Calculations on FeB-type MnB (ε<sub>biax</sub> = +3% in the (001) plane) with SevenNet-0 (machine-learned potential) yield a V/N of 8.6 A^3/atom. In the lab, unstrained MnB (Pnma) shows a volume of 8.58 Å³/atom (diffraction).
With LDA+U, we obtain for MnNi3F8 (P2/m) (-2.4% biaxial strain in the (001) plane) a magnetic moment per atom of 0.25 μB/atom.
With GFN1-xTB (tight binding), we obtain for Al2PAs (R3m) (-2.4% biaxial strain in the (0001) plane) an E(ε) − E(0) of 12.03 meV/atom and a mean in-plane normal stress in the tension-positive convention of -3.890 GPa.
Calculations on wurtzite GaAs (P63mc) (-2.25% uniaxial strain along [11-20]) with r2SCAN yield a softest optical mode frequency at q = 0 (negative if unstable) of 59.15 1/cm.
With RPBE, we obtain for hexagonal Laves phase NbFe<sub>2</sub> (ε<sub>biax</sub> = -1% in the (0001) plane) a magnetic moment per atom of 0.80 μB/atom.
With PBE, we obtain for LiH (Fm-3m) (remark: without LO-TO splitting) a highest phonon wavenumber at q = 0 (without LO–TO splitting) of 588 1/cm. Experimentally, LiH (Fm-3m) has a highest zone-centre phonon of 592 cm⁻¹ (zone-centre TO phonon).
With LDA, we obtain for HfO<sub>2</sub> (Pca2<sub>1</sub>) (remark: doubtful: it includes the strain energy of another functional's geometry) an E<sub>form</sub> of -3.89 eV atom⁻¹. Experiment gives HfO2 (phase not stated) a formation enthalpy of -1118 kJ/mol (298 K).
Calculations on NbNO (I4<sub>1</sub>md) (at 4 GPa) with PBE yield an effective mass of electrons of 0.37 m_e.